Simulation summary

| crystal | symmetry | system | method | remark | result | lab value |
|---|---|---|---|---|---|---|
| NbRu3O8 | Cmmm, orthorhombic | under uniaxial strain of -3% in the [100] direction | GFN1-xTB (tight binding) | doubtful: it relaxed to a cell whose proportions differ from the given one's by over 8% | strain energy 7.228 meV per atom; axial stress under uniaxial loading (tensile positive) -8.227 GPa | - |
| Pb2TiRuO6 | I4/m, tetragonal | under uniaxial strain of +1.6% in the [001] direction | DFT (r2SCAN) | - | DOS near EF (about ±0.2 eV) 0.243 states/eV per atom; spin polarisation near the Fermi level -100 %; highest spin moment of any atom 1.106 μB; strain energy 1.954 meV per atom; axial stress under uniaxial loading (tensile positive) 3.221 GPa | - |
| NaCuH2S2 | Pccm | -0.5% biaxial strain in the (010) plane | DFT-PBE | doubtful | mh* (harmonic average over directions) 1.481 m_0 | - |
| LaAgOSe | P3m1, trigonal | in the unit cell of LaAgOTe | hybrid DFT (HSE06) | - | calculated Eg^dir 0.577 eV | - |
| AgMn2InTe4 | I-42m, tetragonal | - | MACE-MPA-0 (machine-learned potential) | - | volume 34 A^3/atom | - |
| Ta7NbC8 | C2/m | - | DFT-PBE | without LO-TO splitting | highest-frequency Γ mode without LO–TO splitting 665 1/cm | - |
| barium ditelluride | I4/mcm, tetragonal | - | PBE0 | - | calculated energy gap 1.6 eV | - |
| CrNbCN | R3m, rhombohedral | - | vdW-DF | - | highest spin moment of any atom 2.217 μB | - |
| MgCdS2 | R-3m | -0.75% biaxial strain in the (0001) plane | PET-OMat-S (machine-learned potential) | - | strain energy 0.929 meV per atom; average in-plane stress (σxx + σyy)/2 (tensile > 0) -1.028 GPa | - |
| Sr2CaTi2O7 | I4mm, tetragonal | biaxial ε∥ = +1.5%, (100) plane | revPBE | - | calculated Eg^dir 2.166 eV | - |
| FeNiP6 | C2/m, monoclinic | - | DFT-PBE | - | enthalpy of formation -0.4 eV atom⁻¹ | - |
| t-elemental selenium | - | - | WC | doubtful: it relaxed to a cell whose proportions differ from the given one's by over 8% | calculated Eg^dir 0.379 eV | smallest direct gap 1.95 eV (at an unstated temperature) |
| SnSi4Ge5 | Cm | - | DFT-PBEsol | - | a-axis lattice constant 13.26 Å; unit-cell parameter b 4.005 Å; lattice parameter c 9.800 Å; theoretical density 4.355 g/cm3; mean distance to the closest neighbouring atom 2.422 Å; lattice angle β of the conventional cell 119.4 degrees | - |
| TiTa3NbC5 | R3m, rhombohedral | - | SevenNet-l3i5 (machine-learned potential) | - | enthalpy of formation -0.7 eV atom⁻¹ | - |
| platinum diarsenide | P-3m1, trigonal | - | r²SCAN+rVV10 | - | DOS near EF (about ±0.4 eV) 0.440 states/eV per atom | - |
| rock-salt PbSe | Fm-3m | +1% biaxial strain in the (111) plane | PET-OMAD-S (machine-learned potential) | - | strain energy 0.859 meV per atom; average in-plane stress (σxx + σyy)/2 (tensile > 0) 0.471 GPa | - |
| Hf3TiO8 | C222 | - | DFT (r2SCAN) | - | enthalpy of formation -3.8 eV atom⁻¹ | - |
| zirconium(IV) silicate | Cmmm, orthorhombic | - | DFT-PBEsol | - | average electron effective mass 0.57 m_0 | - |
| aluminum orthoniobate | Imm2, orthorhombic | biaxial ε∥ = +2%, (001) plane | DFT-PBEsol | doubtful | mh* (harmonic average over directions) 3.008 m_0 | - |
| lead zirconate titanate 50/50 | Pmm2, orthorhombic | under uniaxial strain of -1.5% in the [100] direction | DFT-PBEsol | - | longest Zr bond length in the first coordination shell 2.370 Å; strain averaged over the two transverse directions 0.678 % | - |
| SnAl4 | I4/mmm, tetragonal | - | DFT-PBE | - | theoretical density 3.944 g/cm3; mean distance to the closest neighbouring atom 2.882 Å; a-axis lattice constant 2.978 Å; lattice parameter c 21.52 Å; mean bond length between the Sn site and its 12 nearest neighbours 3.159 Å | - |
| Hf3VN4 | Pm-3m | on the lattice of Hf3TiN4 | DFT-PBEsol | doubtful: the run may have ended in a false, metastable or unconverged electronic or spin state | DOS near EF (about ±0.2 eV) 0.593 states/eV per atom; highest spin moment of any atom 0.000 μB | - |
| Sc2InGaO6 | Cm, monoclinic | - | DFT-PBEsol | - | volume 12 A^3/atom | - |
| CdMnTe2 | Cm, monoclinic | biaxial ε∥ = +1.5%, (001) plane | DFT (LDA) | - | highest spin moment of any atom 4.079 μB | - |
| zirconium disulphide | P21/c, monoclinic | biaxial ε∥ = -1.6%, (010) plane | GFN1-xTB (tight binding) | doubtful | average electron effective mass 2.69 m_0 | - |
| GaAlSb2 | Cm, monoclinic | under uniaxial strain of -1.5% in the [010] direction | PET-OMat-S+D3(BJ) (machine-learned potential) | - | volume 29 A^3/atom | - |
| InGa2P2As | P3m1, trigonal | - | PW91 | - | average electron effective mass 0.04 m_0 | - |
| Ga8N5P3 | P3m1 | - | PET-OMat-S (machine-learned potential) | - | compression modulus 110 GPa | - |
| PdTe2 | P-3m1 | at 3 GPa | PET-MAD-S 1.6 (machine-learned potential) | - | minimum optical phonon frequency ω_min at the Γ point (imaginary modes negative) 75.29 1/cm | - |
| disodium telluride | Fm-3m, cubic | uniaxial strain ∥ [111]: +2.4%, transverse dimensions constant | DFT-PBE | - | minimum optical phonon frequency ω_min at the Γ point (imaginary modes negative) 117.4 1/cm; ε∞ (isotropic average) 4.328 | - |
| face-centered cubic aluminium | - | +2% biaxial strain in (001), no Poisson relaxation | WC | - | DOS near EF (about ±0.2 eV) 0.396 states/eV per atom; Fermi velocity averaged over the Fermi surface 15.02 10⁵ m/s | - |
| SnPtS2Se2 | Imm2 | - | DFT-PBE | - | a-axis lattice constant 7.409 Å; unit-cell parameter b 7.622 Å; lattice parameter c 10.50 Å; theoretical density 6.001 g/cm3; mean distance to the closest neighbouring atom 2.491 Å | - |